SnGeSi2O8 [Immm] / r2SCAN meta-GGA (remark: without LO-TO splitting) / highest-frequency Γ mode without LO–TO splitting 912 cm-1
monoclinic MgCd₃S₃Se [Cm] / HSE06 hybrid DFT / calculated bandgap 2.3 eV
rhombohedral SrPd₂Au [R3̄m] / PET-OMAD-S (machine-learned potential) / atomic volume 22 Å3/atom
GaAlIn3BAs6 [Cm] / r²SCANh+SOC / excess enthalpy over a mechanical mixture of Cm GaAl₄BAs₆ and Cm GaIn₄BAs₆ -13.97 meV atom⁻¹
Cu3Au-type Cu₃Pt / HSE06 hybrid DFT / enthalpy of formation -0.2 eV atom⁻¹ [observed: formation enthalpy = -43.19 kJ/mol (powder, direct synthesis calorimetry)]
hexagonal Sn₂Te [P6₃/mmc] / r2SCAN meta-GGA / N(E) within ~0.2 eV of EF 0.439 states/eV per atom / free-carrier plasma energy averaged over all directions 6.077 eV / Drude ħω_p (ab-plane component) 6.376 eV / Drude ħω_p (c-axis component) 5.431 eV / ⟨ρλ⟩ (orientational average) 14.35 10⁻¹⁶ Ω m² / bulk resistivity × MFP, basal plane 12.75 10⁻¹⁶ Ω m²
LiCuInAlTeS3 [P1] / HSE06 hybrid DFT / crystal density 3.991 g/cm³ / average nearest-neighbor distance ⟨dNN⟩ 2.370 Å / lattice parameter a 5.635 Å / lattice parameter b 5.727 Å / lattice parameter c 6.833 Å / mean interatomic distance between tellurium and its 4 nearest neighbouring atoms 2.651 Å
ZnGa2GeN4 [Pmm2] / DFT (PBEsol) / atomic volume 11 Å3/atom
orthorhombic MgLiTe₂ [Amm2] / HSE06 hybrid DFT / N(E) within ~0.2 eV of EF 0.381 states/eV per atom / ⟨vF⟩ 7.212 10⁵ m/s
tetragonal TlInSeI₆ [I4̄] / AM05 (remark: doubtful) / hole effective mass (harmonic mean over directions) 1.362 m_0
tetragonal germanium disulfide (GeS₂) [I4̄2d], +3% equibiaxial strain in (001) / HISS / calculated minimum direct band gap 4.603 eV / E_strained − E_unstrained 2.788 meV atom⁻¹ / mean in-plane stress σ∥ (positive = tensile) 0.623 GPa
tetragonal Ti₂Rh [I4/mmm] / PBEsol+DMFT / calculated bandgap 0.0 eV [observed: Ti2Rh (phase not stated): band gap = 0 eV (a metal, no gap)]
monoclinic Hf₄SiGe₃ [Pm] / r2SCAN meta-GGA / N(E) within ~0.4 eV of EF 0.253 states/eV per atom / highest Gamma-point phonon wavenumber of the calculated cell 349.6 cm-1 / excess enthalpy over a mechanical mixture of Pnma HfSi and Pnma HfGe 5.245 meV atom⁻¹
rhombohedral SnGeS₃ [R3̄] / r²SCAN+rVV10 (remark: doubtful: it relaxed to a cell whose proportions differ from the given one's by over 8%) / K0 31 GPa
tetragonal KBrF [I4/mmm] / HSE06 hybrid DFT / atomic volume 25 Å3/atom
Fe5Ga [C2/m], +0.8% uniaxial strain along [010] / PET-OMat-S (machine-learned potential) (remark: without LO-TO splitting) / highest-frequency Γ mode without LO–TO splitting 309 cm-1
Mo3WN2 [Pmm2], +1% uniaxial strain along [001] / DFT (PBEsol) / N(E) within ~0.2 eV of EF 0.380 states/eV per atom / E_strained − E_unstrained 1.784 meV atom⁻¹ / σ (uniaxial, tension positive) 4.785 GPa
LiLa2NbO6 [P21/c], +0.5% biaxial strain in the (001) plane / r2SCAN meta-GGA / E_strained − E_unstrained 0.323 meV atom⁻¹ / mean in-plane stress σ∥ (positive = tensile) 0.794 GPa
trigonal Mg₂CdO₃ [P3̄m1], +1.6% equibiaxial strain in (101̄0) / PET-MAD-S 1.6 (machine-learned potential) / lattice thermal conductivity at 300 K, averaged over x, y and z 7.639 W m⁻¹ K⁻¹ / κL (⊥ c, 300 K) 8.381 W m⁻¹ K⁻¹ / lattice thermal conductivity κL along c at 300 K 6.155 W m⁻¹ K⁻¹ / mean phonon thermal conductivity κph at 300 K, excluding phonon-isotope scattering 7.815 W m⁻¹ K⁻¹
monoclinic RbFeS₂ [C2/c] / HSE06 hybrid DFT / crystal density 2.995 g/cm³ / average nearest-neighbor distance ⟨dNN⟩ 2.574 Å / lattice parameter a 7.385 Å / lattice parameter b 11.93 Å / lattice parameter c 5.593 Å / angle β between the conventional lattice vectors a and c 112.3 degrees [observed: density = 3.21 g/cm³ (X-ray density, X-ray diffraction), a = 7.223, b = 11.725, c = 5.43 Å (diffraction, on the paper's own axes)]
orthorhombic TiPtGe [Pnma], with the lattice vectors of TiNiGe / HSE06 hybrid DFT / calculated bandgap 0.0 eV
monoclinic Li₄TeSeS₄ [C2/m] / optB88-vdW / enthalpy of formation -0.9 eV atom⁻¹
orthorhombic AgPt₃ [Pmmm] / r²SCAN-L / N(E) within ~0.2 eV of EF 1.288 states/eV per atom / ⟨vF⟩ 2.886 10⁵ m/s
trigonal SrAg₂Te₂ [P3̄m1] / HSE06 hybrid DFT / atomic volume 30 Å3/atom
tetragonal Mg₂PtPd [P4/mmm] / PET-OMat-S (machine-learned potential) / polycrystalline shear modulus in the Voigt-Reuss-Hill approximation 51.95 GPa / modulus of elasticity (Hill average) 134.4 GPa / C11 180.8 GPa / C12 59.97 GPa / C13 89.91 GPa / C33 136.8 GPa
tetragonal NiAuTe [P4/nmm] / MACE-MPA-0 (machine-learned potential) (remark: without LO-TO splitting) / highest-frequency Γ mode without LO–TO splitting 126 cm-1
orthorhombic W₂MnCr₃ [Amm2] / r2SCAN meta-GGA / crystal density 12.48 g/cm³ / average nearest-neighbor distance ⟨dNN⟩ 2.523 Å / lattice parameter a 4.181 Å / lattice parameter b 4.180 Å / lattice parameter c 8.808 Å / mean Mn-site bond distance (CN = 14) 2.720 Å
tetragonal BiTaS₄ [I4₁/a] / r2SCAN meta-GGA / crystal density 5.976 g/cm³ / average nearest-neighbor distance ⟨dNN⟩ 2.387 Å / lattice parameter a 6.313 Å / lattice parameter c 14.45 Å / average distance from the S site to the atoms in its nearest-neighbour shell 2.288 Å
hexagonal MgLaSn [P6₃/mmc] / r2SCAN meta-GGA / c-axis resistivity–mean free path product 13.51 10⁻¹⁶ Ω m²
VGaF6 [R-3], +2.25% biaxial strain in the (0001) plane, other dimensions held / HSE06 hybrid DFT / lowest zone-centre optic mode frequency (negative when imaginary) 73.96 cm-1
HfTaWMo [Pm] / r²SCAN+rVV10 / N(E) within ~0.2 eV of EF 0.913 states/eV per atom / ⟨vF⟩ 4.460 10⁵ m/s
GeSiO4 [Cmmm], +2% biaxial strain in the (001) plane / PET-MAD-S 1.6 (machine-learned potential) / lattice thermal conductivity at 300 K, averaged over x, y and z 37.57 W m⁻¹ K⁻¹ / mean phonon thermal conductivity κph at 300 K, excluding phonon-isotope scattering 38.80 W m⁻¹ K⁻¹